Simulation summary

Sn2Co5Ag [Pm] by MACE-MPA-0 (machine-learned potential) => energy of formation 0.2 eV/atom
SnSSe, sheet by DFT (r2SCAN) (remark: doubtful) => electron affinity 5.4 eV
Zn3CaO4 [R3m], -3.6% axial strain in the [11-20] direction by DFT (PBEsol) => volume 13 Å³/atom
LaMnRuSi2 [I-4m2], +3% uniaxial strain along [100] by DFT (LDA) => density of states within about 0.2 eV of the Fermi level 0.761 states/eV per atom, spin polarisation near the Fermi level -31.37 %, largest spin moment on one atom 2.190 μB
alpha-quartz GeO2 by rigid-ion Morse (force field) => shear modulus (Hill average) 21.39 GPa, Young's modulus (Hill average) 37.16 GPa, elastic constant C11 49.53 GPa, elastic constant C12 -11.12 GPa, elastic constant C13 -6.24 GPa, elastic constant C33 36.85 GPa; vs measured: C11 68.1 GPa (single crystal, Brillouin scattering), C12 25.1 GPa (single crystal, Brillouin scattering), C13 32 GPa (single crystal, Brillouin scattering), C33 118.8 GPa (single crystal, Brillouin scattering); GeO2 (amorphous): Young's modulus 43 GPa; GeO2 (tetragonal, P42/mnm): shear modulus 150 GPa
ordered In0.8Al0.2P [Imm2] by DFT (PBEsol) => volume 25 Å³/atom
fluorite PrO2 [Fm-3m], at 8 GPa by HSE03 => calculated band gap 0.0 eV; vs measured: PrO2 (fluorite, Fm-3m) at ambient pressure: band gap 2.0 eV (powder, diffuse reflectance)
Hf3Se5S, ultrathin sheet, in-plane strain: +2.4%, biaxial by TPSS => ionization energy 6.0 eV
ScGaN2 [P2/m] by DFT (PBEsol) => density 5.693 g/cm³, mean distance to the nearest neighbour 2.113 Å, lattice constant a 5.349 Å, lattice constant b 3.098 Å, lattice constant c 10.19 Å, β of the conventional cell 99.59 °
AlMo2 [I4/mmm] by DFT (r2SCAN) => energy of formation -0.2 eV/atom
ordered In0.5Al0.5As [F-43m], constrained to the InAlP2 lattice by DFT (PBE) => mean electron mass 0.25 m_e
RhAl [Pm-3m], on the lattice of RhIn by MACE-MPA-0 (machine-learned potential) => bulk modulus 50 GPa
NaTl-type CdLi by DFT (PBEsol) => density 5.485 g/cm³, mean distance to the nearest neighbour 2.863 Å, lattice constant a 6.612 Å, mean distance from the Cd site to its 8 nearest neighbours 2.863 Å; vs measured: a = 6.701 Å (NaTl type (B32))
RbBr [Pm-3m] by optB88-vdW => calculated band gap 4.2 eV; vs measured: RbBr (Fm-3m): band gap 7.5 eV (at an uncertain temperature)
ordered W0.5Mo0.5Se2 [P-6m2] by PBE+D3(BJ) (remark: without LO-TO splitting) => top optical phonon 349 cm-1
1T-HfSe2 [P-3m1] by rev-vdW-DF2 => lowest optical phonon at the zone centre (negative if imaginary) 95.11 cm⁻¹